Calculated properties

Task: estimate the WC result for Pt5InP (P4/mmm, no. 123) (+1% biaxial strain in the (110) plane, other dimensions held).
Answer: theoretical bandgap 0.00 eV

Task: estimate the r2SCAN+D3(BJ) result for Sn2SSe3 (P-3m1) (-0.5% biaxial strain in the (0001) plane).
Answer: a 3.766 angstrom, c 24.70 angstrom, density ρ 5.544 g cm⁻³, average nearest-neighbour interatomic distance 2.664 angstrom, min. S–1NN distance 2.603 angstrom and maximum distance from S to its first-shell neighbors 2.603 angstrom

Task: estimate the rSCAN result for SnGe2O6 (C2, no. 5).
Answer: theoretical bandgap 3.26 eV

Task: estimate the r²SCAN result for LuPb2AsSe6 (P4/mmm, no. 123).
Answer: N(E) within ~0.2 eV of EF 0.677 states/eV per atom

Task: estimate the HSE06 result for NiLiF3 (Pm-3m, no. 221) (remark: doubtful).
Answer: theoretical bandgap 0.00 eV

Q: What does PBE+U give for BeEu3Pd8 (P63/mmc)?
A: The magnetization M is 1.75 μB/atom.

Task: estimate the r²SCAN result for TiSiC2 (P63mc) (on the lattice of HfSiC2).
Answer: theoretical minimum direct band gap 1.490 eV

Task: estimate the PBE result for rutile hafnium oxide.
Answer: ΔE relative to P21/c 23.78 meV/atom

Q: What does PBEsol give for WTi3Si2Ge2 (Pm) (-3.6% biaxial strain in the (001) plane) (remark: doubtful: the average over energy may be far from the value at the Fermi level itself, and can even change the other way)?
A: The N(E) within ~0.2 eV of EF is 0.473 states/eV per atom.

Q: What does TPSS give for L12 PdAu3 (+3% uniaxial strain along [001])?
A: The theoretical bandgap is 0.00 eV.

Task: estimate the MACE-MPA-0 (machine-learned potential) result for ε-FeSi-type nickel monosilicide.
Answer: volume 11.2 Å3/atom
In the lab, NiSi (Pnma) shows a volume of 12.09 Å³/atom (diffraction).

Q: What does revPBE give for AgAu2In (F-43m)?
A: The N(E) within ~0.2 eV of EF is 0.266 states/eV per atom and the mean Fermi speed is 13.35 10⁵ m/s.

Task: estimate the PBE result for In5GaAs6 (P3m1).
Answer: E_form -0.24 eV atom⁻¹

Task: estimate the HSE06@PBE result for InAlN2 (P3m1, no. 156).
Answer: theoretical bandgap 1.62 eV
When Al0.5In0.5N (alloy, wurtzite, P63mc) is measured, the optical gap is 2.56 eV (film, sputtered on sapphire, degenerate n-type 10^20-10^21 cm-3, Burstein-Moss shifted).

Task: estimate the r²SCAN result for calcium zirconate (Cm, no. 8).
Answer: volume 13.1 Å3/atom
When CaZrO3 (Pm-3m) is measured, the volume is 12.99 Å³/atom (diffraction).

Q: What does MACE-MPA-0 (machine-learned potential) give for CoPdNi (P3m1)?
A: The lowest zone-center optical phonon frequency (negative if imaginary) is 98.93 cm-1.

Q: What does PBEsol give for CuAu-ordered GaAlN2 (P-4m2, no. 115)?
A: The vt (polycrystal) is 4.861 km s⁻¹ and the Debye temperature from elastic constants is 725.0 K.

Q: What does PBE give for trigonal tellurium (P3121, no. 152)?
A: The volume is 35.0 Å3/atom.
In the lab, it shows a volume of 33.94 Å³/atom (diffraction).

Task: estimate the PBE+D3(BJ) result for W4Se5Te3 (Cm, no. 8) (remark: doubtful).
Answer: electron effective mass 0.42 m_0

Task: estimate the PET-OMat-S (machine-learned potential) result for NbBGe2 (R3m, no. 160).
Answer: volume 15.6 Å3/atom

Task: estimate the PBEsol result for AlScTa2O8 (P2, no. 3) (+1% uniaxial strain along [001]).
Answer: volume 10.9 Å3/atom

Task: estimate the LDA result for KCdCO3F (P-6m2, no. 187).
Answer: theoretical minimum direct band gap 2.003 eV
Measurements on it find an optical gap of 5.11 eV (powder, diffuse reflectance).

Q: What does rVV10 give for AuSb2GaTe5 (P-3m1, no. 164) (P-3m1 order with 0% unlike pairs)?
A: The volume is 30.3 Å3/atom.

Q: What does PBEsol give for tungsten trioxide (P4/nmm, no. 129) (remark: doubtful)?
A: The lowest zone-center optical phonon frequency (negative if imaginary) is -187.3 cm-1.